Computed values

| Crystal | Symmetry | Case | Functional | Remark | Total magnetic moment per atom [μB/atom] | lab value |
|---|---|---|---|---|---|---|
| Fe2Pt3Pd7 | C2/m | +3.6% shear strain between [010] and [100] | vdW-DF-cx | - | 0.7 | - |
| Mn₂Mo₃Ni₃Pt₂ | P4/mmm | +1% biaxial strain in the (110) plane | DFT-PBEsol | doubtful: a reported test of magnetic order or of stability may not show what is said of it | 0.8 | - |
| Ag₂Mn₂O₆Zn | R3̄ | - | rSCAN | - | 0.5 | - |
| BrLaNiO₆ | P312 | spins parallel | DFT (LDA) | doubtful: this method may have relaxed the cell to another structure than the given one | 0.0 | - |
| Fe₂Ni₅Pd₄Pt | Pm | +2.25% biaxial strain in the (001) plane | DFT-PBEsol | - | 0.9 | - |
| GdNbO4 | I41/a | +1.2% biaxial strain in the (001) plane | DFT-r2SCAN | - | 1.2 | - |
| ordered MnSi₀.₅Ge₀.₅ | P2₁ | - | AM05 | - | 0.9 | MnSi0.5Ge0.5 (alloy, B20 cubic chiral, P213): saturation moment per atom = 0.5 μB (high-field magnetization) |
| CaCl₄Cu | I4/mcm | - | AM05 | doubtful: the smearing may have much effect on the result | 0.0 | - |
| NPuTe | P4/nmm | +1% biaxial strain in the (001) plane | PBEsol+SOC | - | 1.0 | - |
| HfAuMn | I4mm | - | DFT-HSE06 | not the ground state | 0.0 | - |
| RuCo2GeSi2 | Amm2 | +1% uniaxial strain along [001] | DFT-HSE06 | - | 0.3 | - |
| F₂MnS₆ | C2/m | spins ferromagnetic | rev-vdW-DF2 | - | 0.6 | - |
| CoFeSi | Pnma | +2.4% biaxial strain in the (010) plane | N12 | - | 0.6 | - |
| BrO₂U | Cmcm | +2.4% uniaxial strain along [100] | LDA+U+SOC | - | 0.1 | - |
| CrSn₂Te₆ | C2/m | - | MS-B86bl | - | 0.3 | - |
| Fe5Al3 | Cmmm | - | DFT-r2SCAN | doubtful: it relaxed to a cell whose proportions differ from the given one's by over 8% | 1.5 | - |
| HfO₄V | P4̄2₁m | on the lattice of HfNbO4 | DFT-PBEsol | - | 0.2 | - |
| γ-Fe | - | - | MS2 | doubtful: the cell isn't fully relaxed | 2.1 | Fe (fcc, Fm-3m): saturation moment per atom = 2.5 μB (film, metastable fcc, epitaxial, high-spin, lattice constant 3.65 A) |
| Ruddlesden–Popper Sr3V2O7 | I4/mmm | +2.4% uniaxial strain along [100] | DFT-PBEsol | - | 0.0 | - |
| Pd8Ni3Pt | P1 | +1.6% uniaxial strain along [100] | DFT-HSE06 | - | 0.5 | - |
| Co3Au7 | C2/m | - | DFT-PBEsol | - | 0.5 | - |
| BFe₃ | Pnma | - | DFT-HSE06 | - | 2.0 | - |
| Fe₂NiPb | P4/mmm | - | LAK | - | 1.6 | - |
| AgCo₂Cu | Pmma | - | DFT-HSE06 | doubtful: the cells may be in different spin or electronic states, so their differences needn't come from the stated change | 1.0 | - |